Within SevenNet-l3i5 (machine-learned potential), Ca2PtN2 (I4/mmm) is found to have a formation energy from the elements of -0.71 eV atom⁻¹.

Zr₃Pt₂RuZn₃ (P6̄2m) was studied in hybrid DFT (HSE06) (remark: doubtful: it includes the strain energy of another functional's geometry), where its formation energy from the elements equals -0.76 eV atom⁻¹.

InGa₂PBi₂ (I4̄m2) was studied in vdW-DF3-opt1 (remark: doubtful: it includes the strain energy of another functional's geometry), where its formation energy from the elements equals 0.03 eV atom⁻¹.

Within DFT (PBEsol), Mg₃S₂Se (Immm) is found to have a formation energy from the elements of -1.41 eV atom⁻¹.

Within DFT (r2SCAN), Pb₂SeTe (P4/nmm) is found to have a formation energy from the elements of -0.57 eV atom⁻¹.

GaP (P6₃/mmc) was studied in PET-OMAD-S (machine-learned potential), where its formation energy from the elements equals -0.03 eV atom⁻¹. In the lab, GaP (F-43m) shows a formation enthalpy of -100 kJ/mol (298 K, thermochemical tables).

K2YO6Cl (Fm-3m) was studied in MACE-MPA-0 (machine-learned potential), where its formation energy from the elements equals -1.10 eV atom⁻¹.

fluorite-type PtAl₂ was studied in RPA@PBEsol (remark: doubtful: it includes the strain energy of another functional's geometry), where its formation energy from the elements equals -0.90 eV atom⁻¹. Experiment gives it a formation enthalpy of -252 kJ/mol (quoted from the de Boer and Pretorius compilations).

CoGaGe (F4̄3m) was studied in RPA@r²SCAN, where its formation energy from the elements equals -0.08 eV atom⁻¹.

Within DFT (r2SCAN), CaAlSi (Imma) is found to have a formation energy from the elements of -0.36 eV atom⁻¹.

Within DFT (PBEsol), CsLi₂P (R3̄m) is found to have a formation energy from the elements of -0.55 eV atom⁻¹.

Ta4V4AlSn3 (P2/m) was studied in DFT (r2SCAN), where its formation energy from the elements equals 0.02 eV atom⁻¹.

FeNi₃Al₄ (P4/mmm) was studied in hybrid DFT (HSE06), where its formation energy from the elements equals -0.51 eV atom⁻¹.

SrMgGa4 (P-6m2) was studied in DFT (r2SCAN), where its formation energy from the elements equals -0.38 eV atom⁻¹.

Within DFT (r2SCAN), Hf₄SiC₂P (P6̄m2) is found to have a formation energy from the elements of -1.06 eV atom⁻¹.

Within DFT-LDA, Li2TlAsS4 (I-42m) is found to have a formation energy from the elements of -0.81 eV atom⁻¹.

Within r²SCAN+rVV10, CoPtCu₁₀ (C2/m) is found to have a formation energy from the elements of 0.00 eV atom⁻¹.

InGa₄AlNP₅ (Cm) was studied in PET-MAD-S 1.6 (machine-learned potential), where its formation energy from the elements equals -0.47 eV atom⁻¹.

CaPdGa₆ (P4/mmm) was studied in DFT-LDA, where its formation energy from the elements equals -0.46 eV atom⁻¹.

MnFe₂Ni₃ (P2/m) was studied in DFT (r2SCAN) (remark: doubtful: it relaxed to a cell whose proportions differ from the given one's by over 8%), where its formation energy from the elements equals -0.13 eV atom⁻¹.

BaMgPtGe₂ (I4̄m2) was studied in WC (remark: doubtful: it includes the strain energy of another functional's geometry), where its formation energy from the elements equals -0.67 eV atom⁻¹.

Within DFT-LDA, MgCdZnS₃ (R3m) (remark: doubtful: it includes the strain energy of another functional's geometry) is found to have a formation energy from the elements of -1.00 eV atom⁻¹.

InGa₃Al₂N₆ (Cm) was studied in PET-OMAD-S (machine-learned potential), where its formation energy from the elements equals -0.76 eV atom⁻¹.

Cu₂HgBr₂I₂ (P1) was studied in PET-OMat-S (machine-learned potential), where its formation energy from the elements equals -0.41 eV atom⁻¹.